First-principles data

r2SCAN run on ordered Mg0.2Zn0.8Se (space group I-4) finished: frequency of the lowest Γ-point optical mode (negative values denote imaginary frequencies) = 76.27 cm-1, average high-frequency dielectric constant = 5.881, orientationally averaged refractive index in the long-wavelength limit = 2.425, optical birefringence (extraordinary minus ordinary) = -0.001
r²SCAN+SOC run on ZrCaGeO5 (space group C2/c), biaxial ε∥ = -1.6%, (001) plane finished: theoretical min. direct gap = 4.645 eV
GW (G0W0@r²SCAN) run on Al2InAsP2 (space group P3m1) finished: theoretical E_gap = 2.2 eV
rVV10 run on KSeS7 (space group Cm) finished: N(E) within ~0.2 eV of EF = 0.328 states/eV per atom
GAM run on bismuth orthotantalate (BiTaO4) (space group I4_1/a) finished: V/N = 14 Å3/atom [lab value: BiTaO4 (Pnna): volume 13.72 Å³/atom (diffraction)]
r2SCAN run on In2Cu3Zr2 (space group R-3m), lattice fixed to that of Zr2Ir3In2 finished: N(E) within ~0.2 eV of EF = 0.634 states/eV per atom
PBEsol run on AlGaP2 (space group Pmn21) finished: V/N = 20 Å3/atom
r2SCAN run on CdCaC2N4 (space group R-3m), (1,1) superlattice (remark: doubtful: two programs disagree under PBEsol) finished: direction-averaged lattice contribution to the thermal conductivity at room temperature = 6.029 W/(m K), κ_lat ⊥ c at room temperature = 6.365 W/(m K), Tr(κL)/3 at room temperature with zero isotopic mass variance = 6.072 W/(m K)
HSE06 run on AlTi3C (space group Pm-3m), uniaxially strained by +2.25% along [110], zero transverse strain (remark: without LO-TO splitting) finished: highest optical phonon frequency at Γ = 714 cm-1
PBEsol run on ordered Mg0.2Cd0.8Se0.4Te0.6 (space group R3m) finished: incompressibility = 43 GPa
BLYP run on LiNbO3-type zinc tin trioxide (space group R3c), biaxial ε∥ = +1%, (11-20) plane finished: V/N = 12 Å3/atom
vdW-DF3-opt1 run on BeCsAs (space group C2/m) finished: V/N = 28 Å3/atom
PBEsol run on SrCaW2O8 (space group I-4) (remark: doubtful) finished: me* = 3.32 m0
PBEsol+D3 run on Ca3Se2Te (space group P-3m1) finished: V/N = 27 Å3/atom
HSE06 run on ordered Sc0.875In0.125N (space group I4/mmm) finished: ΔHf = -1.8 eV per atom
PBEsol run on ZrSi2C3 (space group Imm2), -3% uniaxial strain along [010] finished: frequency of the lowest Γ-point optical mode (negative values denote imaginary frequencies) = 158.7 cm-1
r²SCAN+rVV10 run on In3Hg2CdSb3O3 (space group Cm) finished: V/N = 29 Å3/atom
LDA run on Ti3W5 (space group Pm) (remark: doubtful: it includes the strain energy of another functional's geometry) finished: ΔHf = 0.1 eV per atom
r2SCAN run on chalcopyrite-type CuPN2, biaxial ε∥ = -2.4%, (110) plane finished: out-of-plane strain ε⊥ for the (110) orientation = 2.086 %
SG4 run on Zn2Ir (space group P-62m) finished: N(E) within ~0.2 eV of EF = 0.473 states/eV per atom
PBEsol run on Ni9GaGe2 (space group P-3m1) finished: theoretical E_gap = 0.0 eV
r²SCAN+D3(BJ) run on SnZrS2Te2 (space group P3m1), -0.75% [11-20] uniaxial strain finished: N(E) within ~0.2 eV of EF = 0.166 states/eV per atom, E(ε) − E(0) = 0.358 meV atom⁻¹, uniaxial stress (+ tensile, − compressive) = -0.475 GPa
HISS+SOC run on Ti2MoHfSi4 (space group Pm) finished: N(E) within ~0.2 eV of EF = 0.335 states/eV per atom
MS-PBEl run on WSi2C3 (space group P6_3mc) finished: theoretical E_gap = 0.0 eV
PBEsol run on Cd6SeS3Te2 (space group C2), +1.2% shear, axes [100] and [010] finished: E(ε) − E(0) = 0.267 meV atom⁻¹, σ_shear = 0.253 GPa
PBEsol run on Cd2Fe (space group Cmcm), lattice fixed to that of FeZn2 (remark: without LO-TO splitting) finished: highest optical phonon frequency at Γ = 346 cm-1
HSE06 run on Ga2NAs (space group P-4m2), +4.5% shear strain between [110] and [001] finished: theoretical E_gap = 0.6 eV
LDA run on TiSrSb (space group I4/mmm) finished: N(E) within ~0.2 eV of EF = 1.169 states/eV per atom
PBEsol run on ZrZnAl2 (space group P4/mmm) finished: V/N = 16 Å3/atom
r2SCAN run on IrMnSrP2 (space group I-4m2) finished: frequency of the lowest Γ-point optical mode (negative values denote imaginary frequencies) = 95.42 cm-1
HISS run on ε-SnAg3 (space group Pmmn), -1.5% [010] uniaxial strain (remark: doubtful) finished: N(E) within ~0.2 eV of EF = 0.208 states/eV per atom
r2SCAN run on TiNbP2 (space group R3m), on the lattice of ScNbP2 finished: phonon-limited basal-plane resistivity at room temperature = 60.88 uOhm cm, phonon-induced electrical resistivity in the c direction at room temperature = 51.28 uOhm cm, electron-phonon coupling constant λ = 0.655, conduction-electron mean free path at room temperature = 2.624 nm